| formula | symmetry | case | functional | remark | result | measured |
|---|---|---|---|---|---|---|
| InSb3Te6 | - | 2D slab | HSE06@PBE | doubtful | E_vac − E_CBM 4.47 eV | - |
| TaWTi2Si4 | Pmm2 | biaxial ε∥ = +2%, (100) plane | PBEsol | - | lattice constant a 2.923 Å; cell parameter along the b axis 8.221 Å; lattice constant c 4.997 Å; crystallographic density Dx 7.922 g cm⁻³; nearest-neighbor distance averaged over all atoms 2.633 Å; smallest first-neighbour distance of titanium 2.629 Å | - |
| Pb2HfTiO6 | Pmm2 | - | PBE | - | calculated band-gap energy 2.36 eV | - |
| Cs2SnICl5 | I4mm | +1.5% biaxial strain in the (100) plane | PBE | - | CBM effective mass 0.58 m_e | - |
| spinel trigermanium tetranitride | - | - | PBE | - | Poisson's ratio from the Hill-averaged bulk and shear moduli 0.189; hardness (Vickers, empirical estimate) 23.54 GPa; longitudinal sound velocity vl (polycrystalline) 8.076 km/s; transverse elastic wave velocity in the polycrystal 5.002 km/s; Debye temperature from elastic constants 751.6 K | Vickers hardness 28 GPa (γ, spinel) |
| NiAs-type SnCu | - | uniaxially strained by -3% along [0001] | PET-OMat-S (machine-learned potential) | - | lowest optical-branch frequency at the BZ center (negative for an imaginary mode) 108.7 1/cm | - |
| fluorite-type PtAl2 | Fm-3m | - | EAM (force field) | without LO-TO splitting | highest optical phonon frequency at Γ 245 1/cm | - |
| wurtzite AlAs | P63mc | - | PBEsol | - | volume per atom 22.9 A^3/atom | AlAs (F-43m): volume 22.67 Å³/atom (diffraction) |
| Hf3Ti2Ga3 | P63/mcm | biaxial ε∥ = +1.2%, (0001) plane | r²SCAN | doubtful: the average over energy may be far from the value at the Fermi level itself, and can even change the other way | D(E) averaged from about 0.4 eV below to about 0.4 eV above EF 0.816 states/eV per atom | - |
| Pb2TiNbO6 | P4/mmm | +4.5% shear strain between [100] and [001] | PBEsol | - | D(E) averaged from about 0.2 eV below to about 0.2 eV above EF 0.240 states/eV per atom | - |
| CdHgTe2 | P-4m2 | biaxial ε∥ = -1%, (100) plane | SevenNet-0+D3(BJ) (machine-learned potential) | without LO-TO splitting | highest optical phonon frequency at Γ 150 1/cm | - |
| BaPbO3 (barium lead oxide) | Imma | - | r²SCAN | without LO-TO splitting | highest optical phonon frequency at Γ 614 1/cm | - |
| MnFe2CoNi8 | Pmm2 | uniaxially strained by -2.4% along [010] | RPBE | - | D(E) averaged from about 0.4 eV below to about 0.4 eV above EF 0.800 states/eV per atom; spin polarisation near the Fermi level -42.61 %; largest local magnetic moment (spin contribution) 3.373 μB | - |
| TaMoSe4 | P-6m2 | under uniaxial strain of +1.6% in the [11-20] direction, other dimensions fixed | rev-vdW-DF2 | - | nearest-neighbor distance averaged over all atoms 2.569 Å; smallest first-neighbour distance of selenium 2.551 Å; longest center-to-vertex distance in the Se coordination polyhedron 2.598 Å | - |
| CaNi2P2 | I4/mmm | uniaxially strained by +2.4% along [001] | PBEsol | - | lattice constant a 3.838 Å; lattice constant c 9.481 Å; crystallographic density Dx 5.218 g cm⁻³; nearest-neighbor distance averaged over all atoms 2.401 Å; smallest first-neighbour distance of calcium 2.957 Å; longest center-to-vertex distance in the Ca coordination polyhedron 3.050 Å | unstrained CaNi2P2 (I4/mmm): a = 3.916, c = 9.363 Å |
| WTi3Si4 | Pmm2 | uniaxially strained by -3% along [001] | PBE | - | longest center-to-vertex distance in the Ti coordination polyhedron 3.058 Å; mean transverse strain ε_trans 1.062 % | - |